Simulation summary

crystal	space group	system	functional	remark	total (electronic + ionic) dielectric constant	measured
LaScIn2O6	R-3	-	DFT-r2SCAN	-	15.3	-
InSbO3	Pna21	-	DFT-PBEsol	-	11.4	-
Ca2GeSe4	Ama2	on the lattice of Sr2GeSe4	DFT-r2SCAN	-	14.9	-
orthorhombic InYO3	-	under 4.5 GPa	DFT-r2SCAN	-	33.5	InYO3 (hexagonal, P63cm) at ambient pressure: static permittivity = 10 (298 K, impedance analysis)
Al2GaN3	Imm2	uniaxial [001] strain of +1.5%	DFT-PBEsol	-	9.0	-
PtPdTi2Ge2	P-4m2	-	DFT-PBEsol	doubtful	25.1	-
rock-salt CaO	-	-1.6% (111) biaxial strain	DFT-PBEsol	-	14.8	unstrained CaO (Fm-3m): static permittivity = 11.8 (283 K, at 2 MHz)
SrBa2Cl6	P-62m	strained +3% in shear between [1-100] and [0001]	DFT-PBEsol	-	10.3	-
ZnMgSSe	P-4m2	+1% (001) biaxial strain	DFT-r2SCAN	-	7.9	-
MgSeO4	I-4	-	DFT-PBEsol	-	3.8	-
RbNa2H3	Immm	-	DFT-r2SCAN	-	8.3	-
TeO3	R-3c	-	DFT-r2SCAN	-	12.6	-
ZnCsAs	C2/m	-	DFT-PBEsol	doubtful	12.3	-
Ca4Na4As3P	P-43m	-	DFT-PBEsol	-	10.5	-
B2AsP	P-4m2	superlattice with 1/1 periodicity	DFT-r2SCAN	-	9.2	-
MgTiO3	C2/m	-	DFT-PBEsol	-	10.1	MgTiO3 (R-3): static permittivity = 16
ilmenite-type ZnGeO3	R-3	+3% (11-20) biaxial strain	DFT-PBEsol	doubtful: a label or description may not fit the structure that was computed	14.3	-
InAlNa4I6	C2/m	-	DFT-PBEsol	doubtful: it relaxed to a cell whose proportions differ from the given one's by over 8%	14.9	-
Rb2AsOF5	I4mm	-0.5% (110) biaxial strain	DFT-r2SCAN	-	4.9	-
NbLuO4	Cmcm	-	DFT-r2SCAN	-	9.9	NbLuO4 (C2/c): static permittivity = 17.4 (ceramic, microwave frequency (GHz))
CdSb2PbO6	R3	-	DFT-PBEsol	-	14.4	-
scheelite-type VYO4	-	-1% (100) biaxial strain	DFT-r2SCAN	-	15.4	unstrained VYO4 (I41/amd): static permittivity = 11.03 (polycrystal, microwave TE01δ resonator)
Pd2Rb3KO4	Cm	-	DFT-r2SCAN	-	9.3	-
KRbCs2Cl4	P2/m	-	DFT-r2SCAN	-	5.3	-